{"formula": "orthorhombic AgBS2", "sg": "Pmc21, no. 26", "xc": "optB88-vdW", "volume [Å³ per atom]": 19.8}
{"formula": "trigonal K3As5O9", "sg": "P31m, no. 157", "xc": "PBEsol", "volume [Å³ per atom]": 20.0}
{"formula": "rhombohedral TiZrN2", "sg": "R-3m, no. 166", "case": "-1% biaxial strain parallel to (0001)", "xc": "CHGNet 0.3.0 (machine-learned potential)", "volume [Å³ per atom]": 10.8}
{"formula": "AgAlO2", "sg": "R3m", "case": "at 4.5 GPa", "xc": "PET-OMat-S (machine-learned potential)", "volume [Å³ per atom]": 10.8, "experiment": "AgAlO2 (P63/mmc) at ambient pressure: volume 11.09 Å³/atom (diffraction)"}
{"formula": "HfZrGe2O8", "sg": "I-4", "case": "+0.5% uniaxial strain along [110]", "xc": "PBE", "volume [Å³ per atom]": 10.7}
{"formula": "rhombohedral CoMn", "sg": "R-3m, no. 166", "case": "under uniaxial strain of -2% in the [11-20] direction", "xc": "MEAM (force field)", "volume [Å³ per atom]": 11.4}
{"formula": "orthorhombic Sn3EuSr", "sg": "Pnna, no. 52", "xc": "PBE+U", "volume [Å³ per atom]": 34.8}
{"formula": "trigonal SnIn2Ag3Au3", "sg": "P3m1, no. 156", "xc": "vdW-DF-cx", "volume [Å³ per atom]": 22.5}
{"formula": "wurtzite beryllium telluride", "sg": "P63mc, no. 186", "case": "-0.75% biaxial strain parallel to (0001)", "xc": "vdW-DF-C09", "volume [Å³ per atom]": 22.1}
{"formula": "Na4ZnTe2Cl2", "sg": "I4/mmm", "xc": "SevenNet-l3i5 (machine-learned potential)", "volume [Å³ per atom]": 27.7}
{"formula": "monoclinic NbTi4N5", "sg": "C2/m, no. 12", "case": "under uniaxial strain of +1% in the [100] direction", "xc": "PBE", "volume [Å³ per atom]": 9.9}
{"formula": "2H-AlAuO2", "sg": "P63/mmc, no. 194", "xc": "MACE-MPA-0 (machine-learned potential)", "volume [Å³ per atom]": 11.5}
{"formula": "rhombohedral NiIr3Si4", "sg": "R3, no. 146", "xc": "PBE", "volume [Å³ per atom]": 13.1}
{"formula": "orthorhombic Mo6Ti", "sg": "Fmmm, no. 69", "case": "-0.8% biaxial strain parallel to (010)", "xc": "EAM (force field)", "volume [Å³ per atom]": 15.7}
{"formula": "trigonal Mg4As2O9", "sg": "P-3, no. 147", "case": "2 GPa", "xc": "SevenNet-0 (machine-learned potential)", "volume [Å³ per atom]": 10.1}
{"formula": "monoclinic tungsten diphosphide", "sg": "C2/m, no. 12", "xc": "PBEsol", "volume [Å³ per atom]": 14.5, "experiment": "volume 14.60 Å³/atom (diffraction)"}
{"formula": "CoNiCu2", "sg": "Pmm2", "case": "+1.5% uniaxial strain along [001]", "xc": "PBE", "volume [Å³ per atom]": 11.6}
{"formula": "orthorhombic AlIn4P5", "sg": "Imm2, no. 44", "xc": "PBE", "volume [Å³ per atom]": 25.1}
{"formula": "tetragonal ZrSnSr2O6", "sg": "P4/mmm, no. 123", "xc": "MACE-MPA-0 (machine-learned potential)", "volume [Å³ per atom]": 14.3}
{"formula": "hexagonal LuYO3", "sg": "P63/mmc, no. 194", "case": "under uniaxial strain of -2.4% in the [0001] direction", "xc": "PBEsol", "volume [Å³ per atom]": 14.3}
{"formula": "trigonal SnSi3", "sg": "P3m1, no. 156", "case": "+0.8% biaxial strain parallel to (0001)", "xc": "GFN1-xTB (tight binding)", "volume [Å³ per atom]": 24.4}
{"formula": "orthorhombic Ge3TiO8", "sg": "Cmmm, no. 65", "xc": "RPBE", "volume [Å³ per atom]": 11.0}
{"formula": "orthorhombic tantala", "sg": "Cmmm, no. 65", "xc": "vdW-DF2", "volume [Å³ per atom]": 14.6, "experiment": "Ta2O5 (Pmmm): volume 12.73 Å³/atom (diffraction)"}
{"formula": "SbNbTe5", "sg": "Pm", "xc": "PBE", "volume [Å³ per atom]": 53.0}
{"formula": "CuAu-ordered GaAlN2", "case": "+2% biaxial strain parallel to (001)", "xc": "PET-MAD-S 1.6+D3(BJ) (machine-learned potential)", "volume [Å³ per atom]": 11.0}
{"formula": "cubic RuFe", "sg": "Fd-3m, no. 227", "xc": "PBEsol", "remark": "not the ground state", "volume [Å³ per atom]": 12.2}
{"formula": "monoclinic VScAs2Br2", "sg": "Pm, no. 6", "case": "under uniaxial strain of +1% in the [010] direction", "xc": "PET-OMAD-S+D3(BJ) (machine-learned potential)", "volume [Å³ per atom]": 20.9}
{"formula": "rutile iridium dioxide", "case": "+1.5% biaxial strain parallel to (001)", "xc": "PBE", "volume [Å³ per atom]": 11.1, "experiment": "unstrained IrO2 (P42/mnm): volume 10.68 Å³/atom (diffraction)"}
{"formula": "alpha-quartz silicon dioxide", "sg": "P3221, no. 154", "case": "-2.4% biaxial strain parallel to (0001)", "xc": "PET-OMAD-S+D3(BJ) (machine-learned potential)", "volume [Å³ per atom]": 11.8, "experiment": "unstrained SiO2 (P3221): volume 13.03 Å³/atom (diffraction)"}
{"formula": "ScLuO3", "sg": "P3m1", "case": "at 10 GPa", "xc": "PBE", "volume [Å³ per atom]": 11.7}
{"formula": "cubic TiSnBa2O6", "sg": "Fm-3m, no. 225", "case": "-1% biaxial strain parallel to (001)", "xc": "PET-OMAD-S (machine-learned potential)", "volume [Å³ per atom]": 13.1}
{"formula": "tetragonal Ti3NiLa2O10", "sg": "I-4m2, no. 119", "xc": "PBEsol", "volume [Å³ per atom]": 11.6}